alpha-cesium antimony chloride [#150] / r2SCAN-L / energy of formation -1.6 eV per atom
O3-LCO / DFT-LDA / energy of formation -1.8 eV per atom [expt.: formation enthalpy -679.6 kJ/mol (powder, 300 K)]
AuBe5-type ZrNi5 [#216] / PBE+D3 / energy of formation -0.3 eV per atom [expt.: formation enthalpy -210 kJ/mol]
BaSn5 [#191] / r2SCAN0 / energy of formation -0.2 eV per atom
marcasite-type ruthenium diarsenide / LAK / energy of formation -0.4 eV per atom
CsSmCdSe3 [Cmcm] / SCAN / energy of formation -1.6 eV per atom
rock-salt barium sulphide / HSE / energy of formation -2.3 eV per atom [expt.: formation enthalpy -443.5 kJ/mol (NaCl type, 298 K)]
VOCl [Pmmn] / GGA-PBEsol / energy of formation -1.9 eV per atom [expt.: formation enthalpy -138.4 kcal/mol, or -2.001 eV/atom (298 K)]
α-silver orthovanadate / vdW-DF3-opt2 / energy of formation -1.2 eV per atom
Nd3Te4 [I-43d] / r2SCAN, corrected for spin-orbit coupling / energy of formation -1.7 eV per atom
bunsenite (nickel(II) oxide) / PBE0 / energy of formation -1.5 eV per atom [expt.: formation enthalpy -239.7 kJ/mol (298.15 K)]
inverse spinel ferroferric oxide / vdW-DF2 / energy of formation -1.6 eV per atom [expt.: formation enthalpy -1.654 eV/atom (cubic, 293 K)]
Y-211 (Y211) / r2SCAN+rVV10 / energy of formation -3.1 eV per atom [expt.: formation enthalpy -2660 kJ/mol (orthorhombic Pnma, 298 K, dissolution calorimetry)]
monazite-type strontium selenate / r2SCANh / energy of formation -1.9 eV per atom [expt.: formation enthalpy -1156 kJ/mol, or -1.997 eV/atom (monoclinic)]
CuNb3O8 [#14] / revPBE / energy of formation -2.2 eV per atom
KB6 [Pm-3m] / GGA-PBEsol / energy of formation 0.0 eV per atom
2H-MoSe2 [P63/mmc] / r2SCAN-L / energy of formation -0.7 eV per atom [expt.: formation enthalpy -234.4 kJ/mol, or -0.8098 eV/atom (298 K, fluorine combustion calorimetry)]
CsTmZnTe3 [Cmcm] / revPBE+D3 / energy of formation -1.0 eV per atom
rhombohedral perovskite cesium germanium tribromide / revPBE (remark: it relaxed far from the starting structure) / energy of formation -1.1 eV per atom
B2 ScAg [Pm-3m] / r²SCAN / energy of formation -0.3 eV per atom [expt.: formation enthalpy -52.5 kJ/mol]
AlB2-type yttrium disilicide / rev-vdW-DF2 / energy of formation -0.5 eV per atom
CdCl2-type nickel(II) iodide / vdW-DF-cx / energy of formation -0.1 eV per atom [expt.: formation enthalpy -96.42 kJ/mol (298.15 K, value selected in a critical review of measurements)]
CsCu2I3 [#63] / optB86b-vdW / energy of formation -0.6 eV per atom
spinel zinc chromite / r2SCAN+D4 / energy of formation -2.3 eV per atom [expt.: formation enthalpy -1554 kJ/mol (298 K)]
cubic vanadium mononitride / BEEF-vdW, with its ensemble's spread / energy of formation -0.9 eV per atom [expt.: formation enthalpy -218 kJ/mol (face centred cubic)]
RbPb2Br5 [#140] / revPBE / energy of formation -1.1 eV per atom
Li2EuGeS4 [I-42m] / rev-vdW-DF2 / energy of formation -1.3 eV per atom
Bi7O5F11 [#5] / r2SCAN0 (remark: it relaxed far from the starting structure) / energy of formation -2.2 eV per atom
neodymium mononitride [#225] / HSEsol / energy of formation -1.5 eV per atom [expt.: formation enthalpy -327 kJ/mol (rock salt)]
paraelectric antimony sulfide iodide / rVV10 / energy of formation -0.3 eV per atom [expt.: SbSI (phase not stated): formation enthalpy -25.4 kcal/mol (vapour pressure measurement)]
ceria (CeO2) [Fm-3m] / r2SCAN+D3 / energy of formation -3.7 eV per atom [expt.: formation enthalpy -3.7612 eV/atom (cerianite, 298.15 K)]
barium azide [#11] / r2SCANh / energy of formation -0.2 eV per atom [expt.: formation enthalpy -22.3 kJ/mol (monoclinic, 298 K)]